Computed values

tetragonal N<sub>2</sub>ScTi in P4/mmm, no. 123 was studied in r²SCAN, where its cell volume per atom equals 10.3 A^3/atom.

Sc6Bi5Te in C2/m was studied in r²SCAN+rVV10, where its K<sub>0</sub> equals 67 GPa.

Within r²SCAN, orthorhombic AuGeNa in Pnma, no. 62 is found to have a K<sub>0</sub> of 60 GPa.

hexagonal InGaO3 in P63/mmc was studied in r²SCANh, where its static dielectric constant equals 11.4.

Sc2SbS in R-3m (spin-orbit: if heavy) was studied in the Boltzmann equation for a metal (r²SCAN, scaled by Ziman's formula, with PBEsol's spin-orbit correction), where its ρ<sub>ph</sub>(77 K) from Ziman's formula (r2SCAN, with any SOC correction) equals 5.34 μΩ·cm.

cubic Be<sub>3</sub>CdTe<sub>4</sub> in P-43m, no. 215 was studied in r²SCAN, where its cell volume per atom equals 25.6 A^3/atom.

Within G0W0@r²SCAN (with r²SCAN's spin-orbit coupling added), Hf<sub>2</sub>La<sub>2</sub>O<sub>7</sub> pyrochlore is found to have a calculated minimum direct band gap (G0W0+SOC) of 6.40 eV and a smallest vertical gap minus band gap by single-shot GW including spin-orbit effects of 0.00 eV.

Within the Bethe-Salpeter equation (on r²SCAN's bands), inverse spinel In<sub>2</sub>MgO<sub>4</sub> in Imma, no. 74 is found to have a BSE binding energy of the lowest singlet exciton of 0.220 eV, a singlet–triplet exchange splitting of the lowest exciton of 18.0 meV and an E(first non-dark singlet) − E(S<sub>1</sub>) of 220 meV.

hexagonal As<sub>3</sub>Sc<sub>10</sub>Te<sub>3</sub> in P-62m, no. 189 was studied in r²SCAN, where its rigidity modulus equals 46 GPa and its Young's modulus E equals 118 GPa.

PbSbO2I in I4mm was studied in HSE06+D3, where its cell volume per atom equals 20.3 A^3/atom.

Within r²SCAN, orthorhombic Cu₂BS₃ in Cmc2₁ is found to have a phonon mean free path at 50% cumulative lattice thermal conductivity at room temperature (BTE, r2SCAN) of 96.0 nm and a four-phonon scattering fraction for heat-carrying modes at room temperature from the Boltzmann transport equation with r2SCAN of 9.8 %.

tetragonal HgMgP<sub>4</sub>Sn<sub>2</sub> in I-4, no. 82 (temperature: 300, mass of: Mg, mass: 200.6) was studied in Boltzmann equation in r²SCAN+rVV10, with Mg's mass set to 200.6, where its off-diagonal share of the phonon thermal conductivity at room temperature from r2SCAN Boltzmann transport with one atomic species assigned a different mass equals 1.03 %, its four-phonon scattering fraction for heat-carrying modes at room temperature from the Boltzmann transport equation with r2SCAN and an altered atomic mass for one element equals 22.8 %, its phonon MFP at 50% κ<sub>L</sub> accumulation at room temperature from the r2SCAN BTE with the atomic mass of one element modified equals 156.7 nm, its BTE-calculated LTC along the a axis at room temperature using r2SCAN with one element assigned a different mass equals 4.88 W m⁻¹ K⁻¹, its r2SCAN lattice thermal conductivity κ<sub>lat</sub> in the b direction at room temperature from the Boltzmann transport equation with one element's mass altered equals 4.88 W m⁻¹ K⁻¹ and its r²SCAN Boltzmann transport lattice thermal conductivity κ<sub>lat</sub> along c at room temperature with an artificial mass for one element equals 4.76 W m⁻¹ K⁻¹.

tetragonal N<sub>4</sub>Ti<sub>4</sub>V in I4/m, no. 87 was studied in r²SCAN, where its max. atomic moment equals 1.23 μB, its magnetization equals 0.18 T, its magnitude of the spin polarization at the Fermi level equals 36 % and its min(E<sub>non</sub>-FM) − E<sub>FM</sub> equals 45 meV per magnetic atom.

tetragonal As<sub>4</sub>Cd<sub>2</sub>GeSn in I-4, no. 82 was studied in r²SCAN, where its cell volume per atom equals 26.8 A^3/atom.

Within G0W0@r²SCAN (with r²SCAN's spin-orbit coupling added), monoclinic As<sub>2</sub>Zn is found to have a calculated minimum direct band gap (G0W0+SOC) of 0.99 eV and a smallest vertical gap minus band gap by single-shot GW including spin-orbit effects of 0.00 eV.

CdSbP in C2 was studied in HSE06, where its calculated minimum direct band gap equals 1.35 eV and its calculated SOC-corrected band gap equals 0.70 eV.

The (0001) surface of alpha-Co in P6<sub>3</sub>/mmc, no. 194 was studied in r²SCAN, where its electron work function equals 5.00 eV. Experiment gives the (0001) surface of Co (P63/mmc) a work function of 5.1 eV (hcp, (0001) face, 300 K, photoemission).

The (011) surface of Dy4GaS2 in Cmcm was studied in r²SCAN, where its electron work function equals 2.70 eV.

monoclinic Gd<sub>2</sub>O<sub>5</sub>Zr in P2<sub>1</sub>/c, no. 14 was studied in r²SCAN, where its ΔE<sub>f</sub> equals -3.72 eV atom⁻¹.

Li7Nb8O24 in P1 was studied in r²SCAN (remark: the magnetic order is undecided), where its max. atomic moment equals 0.72 μB, its magnetization equals 0.03 T and its min(E<sub>non</sub>-FM) − E<sub>FM</sub> equals 0.0 meV per magnetic atom.

rhombohedral Al<sub>4</sub>Ge<sub>2</sub>PdY in R-3m, no. 166 was studied in r²SCAN, where its cell volume per atom equals 19.4 A^3/atom.

orthorhombic GeIrSc in Pnma, no. 62 was studied in r²SCAN, where its K<sub>0</sub> equals 166 GPa.

hexagonal Mg<sub>2</sub>O<sub>8</sub>Sn<sub>3</sub> in P6<sub>3</sub>mc, no. 186 was studied in Slack's formula on r²SCAN's elastic constants, where its κ<sub>lat</sub> at room temperature from Slack's equation equals 3.9 W m⁻¹ K⁻¹.

orthorhombic Ho<sub>3</sub>SnTe<sub>2</sub> in Immm, no. 71 was studied in optB86b-vdW (remark: 4f moments left out), where its net magnetization equals 0.00 μ_B/atom.